Simulation summary

MoNbS4 (space group #187), +0.75% uniaxial strain along [11-20]
functional: PBE+D3(BJ)
a: 3.225 angstrom
cell length c: 11.94 angstrom
D_calc: 4.873 g/cc
mean nearest-neighbour (NN) spacing: 2.429 angstrom
shortest Nb–neighbor distance in the first coordination shell: 2.447 angstrom
longest Nb–neighbour distance in the first coordination sphere: 2.452 angstrom

In2MgO6Si (space group #187)
functional: DFT (PBE)
a: 3.413 angstrom
cell length c: 11.71 angstrom
D_calc: 5.315 g/cc
mean nearest-neighbour (NN) spacing: 1.925 angstrom

ZrSnTe4 (space group P2/m), +3% uniaxial strain along [001]
functional: PBE+D3(BJ)
a: 6.259 angstrom
b-axis length: 3.897 angstrom
cell length c: 7.571 angstrom
D_calc: 6.478 g/cc
mean nearest-neighbour (NN) spacing: 2.911 angstrom
shortest Te–neighbor distance in the first coordination shell: 2.888 angstrom

BCIn3Pt3 (space group #38)
functional: DFT (PBE)
a: 3.191 angstrom
b-axis length: 6.773 angstrom
cell length c: 15.95 angstrom
D_calc: 9.177 g/cc
mean nearest-neighbour (NN) spacing: 2.358 angstrom

beta-PdZn (space group #123), -0.8% uniaxial strain along [001]
functional: DFT (PBEsol)
a: 2.861 angstrom
cell length c: 3.345 angstrom
D_calc: 10.42 g/cc
mean nearest-neighbour (NN) spacing: 2.625 angstrom
shortest Pd–neighbor distance in the first coordination shell: 2.625 angstrom
longest Pd–neighbour distance in the first coordination sphere: 2.861 angstrom
expt.: unstrained PdZn (P4/mmm): a = 2.899, c = 3.346 Å (diffraction)

TaVSe5 (space group I4mm), at 4.5 GPa
functional: DFT (PBEsol)
a: 6.608 angstrom
cell length c: 10.27 angstrom
D_calc: 4.640 g/cc
mean nearest-neighbour (NN) spacing: 2.270 angstrom
shortest Ta–neighbor distance in the first coordination shell: 2.297 angstrom
longest Ta–neighbour distance in the first coordination sphere: 2.413 angstrom

ordered SrHf0.5Zr0.5N2 (space group #12), +1.5% uniaxial strain along [100]
functional: DFT (PBEsol)
a: 12.07 angstrom
b-axis length: 3.324 angstrom
cell length c: 5.765 angstrom
D_calc: 7.293 g/cc
mean nearest-neighbour (NN) spacing: 2.338 angstrom
shortest Hf–neighbor distance in the first coordination shell: 2.243 angstrom

ordered In0.5Ga0.5Se0.75Te0.25 (space group #8), +2% biaxial strain in the (100) plane
functional: PBE+D3(BJ)
a: 16.26 angstrom
b-axis length: 4.069 angstrom
cell length c: 7.064 angstrom
D_calc: 5.270 g/cc
mean nearest-neighbour (NN) spacing: 2.572 angstrom
shortest Se–neighbor distance in the first coordination shell: 2.490 angstrom

Al2AsB4N5 (space group #156), at 6 GPa
functional: PBE+D3(BJ)
a: 2.572 angstrom
cell length c: 20.19 angstrom
D_calc: 3.478 g/cc
mean nearest-neighbour (NN) spacing: 1.672 angstrom
shortest Al–neighbor distance in the first coordination shell: 1.823 angstrom
longest Al–neighbour distance in the first coordination sphere: 2.259 angstrom

CdMnS2 (space group #8), -1.2% uniaxial strain along [100]
functional: DFT (PBE)
a: 6.884 angstrom
b-axis length: 4.097 angstrom
cell length c: 7.027 angstrom
D_calc: 4.091 g/cc
mean nearest-neighbour (NN) spacing: 2.433 angstrom
shortest Cd–neighbor distance in the first coordination shell: 2.535 angstrom

FeNbAs2Cl2 (space group P-6m2), no spin
functional: PBE+D3(BJ)
a: 3.081 angstrom
cell length c: 13.09 angstrom
D_calc: 5.700 g/cc
mean nearest-neighbour (NN) spacing: 2.464 angstrom

eta-AuSn4 (space group #68)
functional: DFT (PBEsol)
a: 6.549 angstrom
b-axis length: 11.73 angstrom
cell length c: 6.440 angstrom
D_calc: 9.020 g/cc
mean nearest-neighbour (NN) spacing: 2.855 angstrom
shortest Sn–neighbor distance in the first coordination shell: 2.855 angstrom
expt.: a = 6.516 Å (298 K, Bond X-ray diffractometry, on the paper's own axes); AuSn4 (η, PtSn4 type, Aea2): density = 9.2 g/cm³

Al2O6SrTi (space group #155)
functional: r2SCAN meta-GGA
a: 5.193 angstrom
cell length c: 12.94 angstrom
D_calc: 4.707 g/cc
mean nearest-neighbour (NN) spacing: 1.909 angstrom
shortest O–neighbor distance in the first coordination shell: 1.822 angstrom
longest O–neighbour distance in the first coordination sphere: 2.013 angstrom

NiZr (space group #129), at 7.5 GPa
functional: DFT (PBEsol)
a: 3.200 angstrom
cell length c: 5.928 angstrom
D_calc: 8.204 g/cc
mean nearest-neighbour (NN) spacing: 2.608 angstrom
smallest separation between any nickel atom and another atom: 2.608 angstrom

ordered SrHf0.5Ti0.5O3 (space group #83), -0.5% uniaxial strain along [001]
functional: DFT (PBEsol)
a: 5.604 angstrom
cell length c: 4.033 angstrom
D_calc: 6.524 g/cc
mean nearest-neighbour (NN) spacing: 2.103 angstrom
shortest Sr–neighbor distance in the first coordination shell: 2.613 angstrom
longest Sr–neighbour distance in the first coordination sphere: 3.060 angstrom

Nb3N2 (space group R-3m)
functional: DFT (PBE)
a: 3.114 angstrom
cell length c: 22.45 angstrom
D_calc: 8.102 g/cc
mean nearest-neighbour (NN) spacing: 2.175 angstrom
shortest Nb–neighbor distance in the first coordination shell: 2.164 angstrom
longest Nb–neighbour distance in the first coordination sphere: 2.218 angstrom

Cs2PdF6 (space group Fm-3m), -2% uniaxial strain along [111]
functional: r2SCAN meta-GGA
a: 8.965 angstrom
D_calc: 4.485 g/cc
mean nearest-neighbour (NN) spacing: 2.199 angstrom
shortest Pd–neighbor distance in the first coordination shell: 1.925 angstrom
longest Pd–neighbour distance in the first coordination sphere: 1.925 angstrom
average Poisson strain: 0.661 %
expt.: unstrained Cs2PdF6 (Fm-3m): a = 9 Å (diffraction)

wurtzite mercury sulfide, -3.6% uniaxial strain along [11-20]
functional: DFT (PBE)
a: 4.265 angstrom
cell length c: 6.982 angstrom
D_calc: 7.226 g/cc
mean nearest-neighbour (NN) spacing: 2.589 angstrom
shortest S–neighbor distance in the first coordination shell: 2.589 angstrom
longest S–neighbour distance in the first coordination sphere: 2.597 angstrom
expt.: unstrained HgS (cinnabar, P3121): density = 8.1 g/cm³

Ge3HfO8 (space group #10)
functional: r2SCAN meta-GGA
a: 4.510 angstrom
b-axis length: 2.966 angstrom
cell length c: 9.059 angstrom
D_calc: 7.184 g/cc
mean nearest-neighbour (NN) spacing: 1.909 angstrom
lattice parameter β (conventional cell): 90.35 °

Pt2S2SeTe (space group Cm), -1% uniaxial strain along [010]
functional: PBE+D3(BJ)
a: 11.69 angstrom
b-axis length: 3.711 angstrom
cell length c: 11.79 angstrom
D_calc: 9.303 g/cc
mean nearest-neighbour (NN) spacing: 2.471 angstrom
shortest S–neighbor distance in the first coordination shell: 2.391 angstrom

Ti3SeS2 (space group P-6m2), +1% uniaxial strain along [0001]
functional: DFT (PBE)
a: 3.307 angstrom
cell length c: 9.947 angstrom
D_calc: 5.052 g/cc
mean nearest-neighbour (NN) spacing: 2.510 angstrom
shortest S–neighbor distance in the first coordination shell: 2.490 angstrom
longest S–neighbour distance in the first coordination sphere: 2.501 angstrom

Lu3Ni4Sb4Y (space group #215)
functional: r2SCAN meta-GGA
a: 6.252 angstrom
D_calc: 9.077 g/cc
mean nearest-neighbour (NN) spacing: 2.699 angstrom
shortest Lu–neighbor distance in the first coordination shell: 2.699 angstrom
longest Lu–neighbour distance in the first coordination sphere: 2.699 angstrom

AlB2-type zirconium diboride
functional: DFT (PBE)
a: 3.168 angstrom
cell length c: 3.535 angstrom
D_calc: 6.099 g/cc
mean nearest-neighbour (NN) spacing: 2.067 angstrom
shortest B–neighbor distance in the first coordination shell: 1.829 angstrom
longest B–neighbour distance in the first coordination sphere: 1.829 angstrom
expt.: a = 3.167, c = 3.531 Å (AlB2-type hexagonal (C32), ceramic, X-ray diffraction), density = 6.1 g/cm³ (pore-free)

KNbO3 (space group Pm-3m)
functional: DFT (PBE)
a: 4.019 angstrom
D_calc: 4.606 g/cc
mean nearest-neighbour (NN) spacing: 2.176 angstrom
shortest O–neighbor distance in the first coordination shell: 2.009 angstrom
longest O–neighbour distance in the first coordination sphere: 2.009 angstrom
expt.: a = 4.007 Å (cubic perovskite), density = 4.634 g/cm³ (cubic perovskite, calculated from crystal structure)

AlGa3In4N7P (space group #6)
functional: DFT (PBE)
a: 8.128 angstrom
b-axis length: 3.458 angstrom
cell length c: 8.342 angstrom
D_calc: 5.846 g/cc
mean nearest-neighbour (NN) spacing: 2.044 angstrom
lattice parameter β (conventional cell): 92.92 °

CrSe2TaTe2 (space group #187)
functional: rVV10
remark: not the ground state
a: 3.575 angstrom
cell length c: 13.38 angstrom
D_calc: 7.248 g/cc
mean nearest-neighbour (NN) spacing: 2.676 angstrom

Mg3HgO4 (space group Cmmm), -1.5% biaxial strain in the (100) plane
functional: DFT (PBE)
a: 6.445 angstrom
b-axis length: 8.769 angstrom
cell length c: 3.091 angstrom
D_calc: 6.416 g/cc
mean nearest-neighbour (NN) spacing: 2.139 angstrom
shortest O–neighbor distance in the first coordination shell: 2.077 angstrom

ordered Ba0.5Ca0.5Al3.5Ga0.5 (space group #3), +2% biaxial strain in the (010) plane
functional: DFT (PBE)
a: 6.452 angstrom
b-axis length: 6.247 angstrom
cell length c: 6.558 angstrom
D_calc: 3.136 g/cc
mean nearest-neighbour (NN) spacing: 2.833 angstrom
longest Ca–neighbour distance in the first coordination sphere: 3.657 angstrom

PbBr2 (lead bromide) (space group #62), -1% uniaxial strain along [100]
functional: rev-vdW-DF2
a: 7.464 angstrom
b-axis length: 4.478 angstrom
cell length c: 12.99 angstrom
D_calc: 5.612 g/cc
mean nearest-neighbour (NN) spacing: 3.046 angstrom
shortest Pb–neighbor distance in the first coordination shell: 3.045 angstrom
expt.: unstrained PbBr2 (orthorhombic, Pnma): density = 6.69 g/cm³ (298 K)

ordered AlP0.5Sb0.5 (space group #160), +1% biaxial strain in the (0001) plane
functional: DFT (PBE)
a: 4.181 angstrom
cell length c: 20.29 angstrom
D_calc: 3.352 g/cc
mean nearest-neighbour (NN) spacing: 2.477 angstrom
shortest Al–neighbor distance in the first coordination shell: 2.390 angstrom
longest Al–neighbour distance in the first coordination sphere: 2.679 angstrom

CrO2Pt (space group #12), -1.5% uniaxial strain along [001]
functional: DFT (PBE)
a: 4.970 angstrom
b-axis length: 2.977 angstrom
cell length c: 6.258 angstrom
D_calc: 10.30 g/cc
mean nearest-neighbour (NN) spacing: 1.985 angstrom
shortest Cr–neighbor distance in the first coordination shell: 1.976 angstrom

AgOSeY (space group #160), at 8 GPa
functional: DFT (PBEsol)
a: 3.765 angstrom
cell length c: 16.21 angstrom
D_calc: 7.302 g/cc
mean nearest-neighbour (NN) spacing: 2.403 angstrom
shortest Y–neighbor distance in the first coordination shell: 2.250 angstrom
longest Y–neighbour distance in the first coordination sphere: 2.250 angstrom